BaPbO3 (Pnma) by r2SCAN -> E_form -1.92 eV/atom
AuSe (Fmmm) by r2SCAN+D4 -> E_form -0.10 eV/atom [lab value: AuSe (C2/m): formation enthalpy = -8.361 kJ/mol (powder, 298.15 K, EMF of solid-state galvanic cells)]
SnFeSb (#69) by r2SCAN -> E_form 0.19 eV/atom
ErBaO2F (#62) by r2SCAN -> E_form -3.69 eV/atom
Fe5Sb4 (#44) by r2SCAN -> E_form 0.11 eV/atom
Hf2N2S (#164) by r2SCAN+rVV10 -> E_form -2.04 eV/atom
NpRh2Ge2 (I4/mmm) by r2SCAN -> E_form -0.83 eV/atom
CoKO2 (#129) by r2SCAN+rVV10 -> E_form -1.50 eV/atom
PdNiO4 (#10) by r2SCAN+rVV10 -> E_form -0.68 eV/atom
LaCBr (#12) by r2SCAN+rVV10 -> E_form -1.32 eV/atom
BiPd6Ca (#123) by r2SCAN -> E_form -0.39 eV/atom
ThSe2 (#62) by r2SCAN+rVV10 -> E_form -2.04 eV/atom
Cu2Tl2SiS4 (#15) by r2SCAN+rVV10 -> E_form -0.48 eV/atom
GaLiCl4 (#14) by r2SCAN -> E_form -1.61 eV/atom
Ta3NdS6 (#182) by r2SCAN -> E_form -1.56 eV/atom
monoclinic As2Se3 (P21/c) by r2SCAN+rVV10 -> E_form -0.14 eV/atom [lab value: formation enthalpy = -0.1785 eV/atom (powder, 298.15 K, fluorine combustion calorimetry)]
Rh2BaB2 (#70) by PBEsol -> E_form -0.47 eV/atom
ZnCdHg2S4 (#160) by r2SCAN+rVV10 -> E_form -0.51 eV/atom
TaLiSe3 (#5) by r2SCAN -> E_form -1.02 eV/atom
Bi2SrNaO6 (#26) by r2SCAN -> E_form -1.63 eV/atom
ThNa2As2 (#62) by r2SCAN -> E_form -0.92 eV/atom
W2N3 (P63/mmc) by r2SCAN -> E_form -0.19 eV/atom
SnAs2O7 (R-3) by r2SCAN+rVV10 -> E_form -1.48 eV/atom
CdPb2Cl2F4 (#139) by r2SCAN+rVV10 -> E_form -2.23 eV/atom